DFT results

According to DFT-r2SCAN, SrCa3Mg4Si8O24 (space group P2) has a bulk modulus B0 of 118 GPa.

According to r2SCAN+rVV10, the (10-1) face of BiMo2O10 (space group P2_1/m, #11) has a VBM depth below vacuum of 6.91 eV.

According to DFT-HSE06, perovskite O3ScY has a theoretical minimum direct band gap of 6.33 eV and a bandgap calculated with spin–orbit coupling (SOC) of 6.33 eV. When O3ScY (amorphous) is measured, the band gap is 6.0 eV (film).

At the DFT-r2SCAN level, NbO4Ta (space group P2_1, #4) shows an average volume per atom of 11.7 Å^3/atom.

According to r2SCAN+U, the (001) face of B-site ordered inverse spinel Fe2NiO4 (space group P4_122, #91) (remark: may be polar) has a surface energy of 1.65 J m-2.

According to r2SCAN+rVV10, As6Tb5Th (space group C2/m, #12) (remark: 4f moments left out) has a total magnetic moment per atom of 0.00 μ_B/atom.

At the G0W0@r2SCAN, with r2SCAN's spin-orbit correction level, ilmenite O3SnTi (light: lamp, lifetime: 1, gap: G0W0, bands: semilocal) shows a theoretical absorber band gap in the cell of 2.25 eV. Measurements on it find a band gap of 1.82 eV (powder, diffuse reflectance).

According to DFT-r2SCAN, rocksalt CeN has a bulk modulus B0 of 123 GPa. In experiments on it, the bulk modulus is 135.2 GPa (powder, angle-dispersive synchrotron XRD in diamond anvil cell).

According to DFT-HSE06, Ca3O6Ru (space group P2_1/c, #14) has a theoretical minimum direct band gap of 1.08 eV.

At the DFT-r2SCAN level, LiZn2GaSe4 (space group I-42m) shows a heat of formation of -0.95 eV per atom.

According to DFT-r2SCAN, Mn2Fe (space group I4/mmm) (remark: not an altermagnet) has a transport spin polarization for the optimal current direction of 0.00 %, a maximal altermagnetic spin-splitting energy of 0.00 eV and an average altermagnetic spin splitting of 0.000 eV.

At the PBEsol+DMFT at 600 K level, F4FeRb (space group Pmmn, #59) shows a fraction of states at the poorer edge of the gap from a single magnetic species in dynamical mean-field theory of 51 %.

At the DFT-r2SCAN level, Li6CuGa2 (space group R-3m) shows a heat of formation of -0.20 eV per atom.

According to DFT-r2SCAN, the (021) surface of ZrTi2Ni (space group Cmcm) (no spin) has a surface energy of 2.13 J m-2.

At the r2SCAN+rVV10 level, SrZrGeO5 (space group C2/c) shows a theoretical bandgap of 4.35 eV.

According to G0W0@r2SCAN, MnO4V (space group Imma, #74) (start: r²SCAN) has a r2SCAN+G0W0 band gap of 2.04 eV, a smallest same-spin direct gap from G0W0 on top of r²SCAN of 2.13 eV, an exchange splitting of the conduction band minimum from G0W0 on top of r2SCAN of 0.00 eV and a VBM spin splitting from G0W0 with an r2SCAN starting point of 0.00 eV.